Computed values

L10 AuAg was studied in EAM (force field), where its mean atomic volume equals 16.8 Å³/atom.
InAl5N3As3 (P3m1) (at 2 GPa) was studied in PBE, where its DOS near EF (about ±0.4 eV) equals 0.203 states/eV per atom.
As measured, SnGa4Se7 (Pc) has a band gap of 2.55 eV. Within HSE06@PBE, SnGa4Se7 (Pc) is found to have a calculated minimum direct energy gap of 2.583 eV.
As measured, unstrained CeO2 (Fm-3m) has a band gap of 3.2 eV (bulk). Within LAK, fluorite CeO2 ((111) plane strained biaxially by +1.5%, remaining dimensions unchanged) is found to have a calculated band-gap energy of 2.04 eV.
Within PBEsol, ordered NaTa0.5Nb0.5O3 (P4/mmm) (remark: without LO-TO splitting) is found to have a highest optical phonon frequency at Γ of 882 1/cm.
Within RPBE, CuAu-ordered GaSb0.5As0.5 is found to have a mean atomic volume of 27.7 Å³/atom.
PbSi2CGe2 (P3m1) (on the lattice of SnSi2CGe2) was studied in PBEsol, where its mean NN distance equals 2.204 Å and its average of the 4 shortest interatomic distances from the Pb site equals 2.618 Å.
ordered Zn0.25Cd0.75S (Cm) (ordering with P1 symmetry, 46% of pairs unlike) was studied in PBEsol, where its E_form equals -0.66 eV/atom.
ordered In0.5Al0.5GaO3 (Cm) (+1.2% uniaxial strain parallel to [100]) was studied in SevenNet-l3i5 (machine-learned potential), where its total energy per atom referenced to zero strain equals 0.672 meV/atom and its uniaxial tensile stress (negative in compression) equals 1.533 GPa.
Within Stillinger-Weber (force field), ordered Cd0.25Zn0.75Te (P-43m) is found to have a mean atomic volume of 29.7 Å³/atom.
In experiments on MoCo3 (P63/mmc), the volume is 11.69 Å³/atom (diffraction). Within PBE, MoCo3 (Pm-3m) is found to have a mean atomic volume of 11.6 Å³/atom.
Within MACE-MPA-0 (machine-learned potential), HfTa2O6 (I4/mmm) is found to have a Hill shear modulus of 63.04 GPa, a polycrystalline Young's modulus (Hill) of 176.5 GPa, a single-crystal elastic constant C11 of 394.4 GPa, a single-crystal elastic constant C12 of 316.5 GPa, a single-crystal elastic constant C13 of 175.0 GPa and a single-crystal elastic constant C33 of 529.6 GPa.
SrCeO3 (P3m1) was studied in PBE+U (remark: without LO-TO splitting), where its highest optical phonon frequency at Γ equals 506 1/cm.
ordered Zr0.75Hf0.25O2 (P4/mmm) (at 4.5 GPa) was studied in r²SCAN, where its directionally averaged hole effective mass (harmonic mean) equals 0.717 mₑ.
Within r²SCAN, Cs2TiCl6 (Fm-3m) (at 4 GPa) is found to have a me* of 2.21 mₑ.
ordered In0.75Ga0.25Te0.5Se0.5 (P3m1) was studied in SevenNet-l3i5+D3(BJ) (machine-learned potential), where its mean atomic volume equals 31.4 Å³/atom.
Within PBEsol, ScInN2 (R-3m) (+2.4% biaxial strain in the (0001) plane) (remark: without LO-TO splitting) is found to have a highest optical phonon frequency at Γ of 551 1/cm.
beta-Sn-type InSb (-0.8% (001) biaxial strain) was studied in PBEsol, where its DOS near EF (about ±0.2 eV) equals 0.400 states/eV per atom, its average Fermi velocity equals 12.01 10⁵ m/s and its half-trace of the in-plane stress tensor (compression negative) equals -1.155 GPa.
HfMo3N4 (P-3m1) (-3% (0001) biaxial strain) was studied in r²SCAN, where its a equals 2.812 Å, its cell parameter along the c axis equals 11.64 Å, its volumetric mass density equals 10.88 g/cm3, its mean NN distance equals 2.164 Å, its shortest N nearest-neighbour distance equals 2.150 Å and its first-shell N bond distance (max.) equals 2.241 Å.
Al6MoO12 (R-3) (+1.12% shear deformation between [11-20] and [1-100]) was studied in LDA (remark: doubtful), where its me* equals 6.10 mₑ.
Zr2CSi (Pmc21) (with the lattice vectors of Ti2CSi) was studied in PBEsol, where its DOS near EF (about ±0.2 eV) equals 0.151 states/eV per atom.
Ba2CaZr3O9 (P-3m1) was studied in PBEsol, where its calculated band-gap energy equals 3.20 eV.
In experiments on InPS4 (I-4), the volume is 23.87 Å³/atom (diffraction). InPS4 (I-4) was studied in TPSS, where its mean atomic volume equals 25.9 Å³/atom.
Within PBEsol, InGaNAs (R3m) is found to have an a of 3.608 Å, a cell parameter along the c axis of 19.87 Å, a volumetric mass density of 6.081 g/cm3, a mean NN distance of 2.237 Å, a shortest Ga nearest-neighbour distance of 2.132 Å and a first-shell Ga bond distance (max.) of 2.132 Å.
4H-SiC (+2.4% (0001) biaxial strain) was studied in PBE, where its total energy per atom referenced to zero strain equals 20.58 meV/atom and its half-trace of the in-plane stress tensor (compression negative) equals 12.56 GPa.
CdZn2In2O6 (R3m) was studied in rSCAN, where its directionally averaged hole effective mass (harmonic mean) equals 1.254 mₑ.
Within GLLB-SC, CdZnTe2 (Cm) (-1.5% biaxial strain in the (001) plane) is found to have a me* of 0.09 mₑ.
Measurements on MnO (rhombohedrally distorted rock salt, type-II antiferromagnetic, Fm-3m) find a highest zone-centre phonon of 293.6 cm⁻¹ (single crystal, 4.3 K, inelastic neutron scattering). Within SevenNet-0 (machine-learned potential), MnO (P42/mmc) (remark: not the ground state; without LO-TO splitting) is found to have a highest optical phonon frequency at Γ of 407 1/cm.
Within PET-OMat-S (machine-learned potential), InGa2PAs2 (Imm2) is found to have a mean atomic volume of 24.6 Å³/atom.
YGaN2 (P3m1) (with the lattice vectors of InGaN2) was studied in LDA, where its calculated band-gap energy equals 1.34 eV.
ZrSi3O8 (P2/m) was studied in PET-MAD-S 1.6+D3(BJ) (machine-learned potential), where its bulk modulus K equals 271 GPa.
Within SevenNet-0 (machine-learned potential), NbZrTi2O8 (I-4m2) is found to have a mean atomic volume of 12.4 Å³/atom.